Computed values

C6H4F4Br2N2 (space group P-1) / r2SCAN+D3(BJ) / calculated VBM–CBM gap: 3.46 eV
defect chalcopyrite manganese selenogallate, spins up-down-up-down / hybrid DFT (HSE06) / calculated VBM–CBM gap: 2.62 eV [measured: MnGa2Se4 (defective chalcopyrite, I-4): band gap = 2.67 eV (single crystal, 0 K, temperature-dependent optical absorption)]
KNaMnH6 (space group I-4m2) / DSH / calculated VBM–CBM gap: 4.78 eV
Ag15P4S16Cl3 (space group I-43d), +3% biaxial strain in the (110) plane / r2SCANh / calculated VBM–CBM gap: 2.28 eV
2H beta-CuCNS, +2.25% shear strain between [0001] and [11-20] / hybrid DFT (HSE06) / calculated VBM–CBM gap: 3.49 eV [measured: unstrained CuCNS (P63mc): band gap = 3.6 eV]
YMn2Co2 (space group I4/mmm) / DFT (r2SCAN) (remark: not the ground state) / calculated VBM–CBM gap: 0.00 eV
Pb4CdS2Se3 (space group R-3m), on the lattice of Pb4MgS2Se3 / hybrid DFT (HSE06) / calculated VBM–CBM gap: 0.89 eV
Ca2CrSbO6 (space group C2/m), spins up-up-down / DFT-PBEsol / calculated VBM–CBM gap: 0.86 eV
chalcopyrite CuGaS2 (space group I-42d), +1.5% uniaxial strain along [100], other dimensions held / DFT-PBEsol / calculated VBM–CBM gap: 0.76 eV [measured: unstrained CuGaS2 (I-42d): band gap = 2.49 eV]
KBe2BO3Br2 (space group R32) / HSE06@PBE / calculated VBM–CBM gap: 6.02 eV
TiMoS4 (space group P-6m2) / GFN1-xTB (tight binding) (remark: doubtful: it relaxed to a cell whose proportions differ from the given one's by over 8%) / calculated VBM–CBM gap: 0.17 eV
LiSc2BiO6 (space group R3), -2.25% biaxial strain in the (0001) plane / AM05 / calculated VBM–CBM gap: 2.44 eV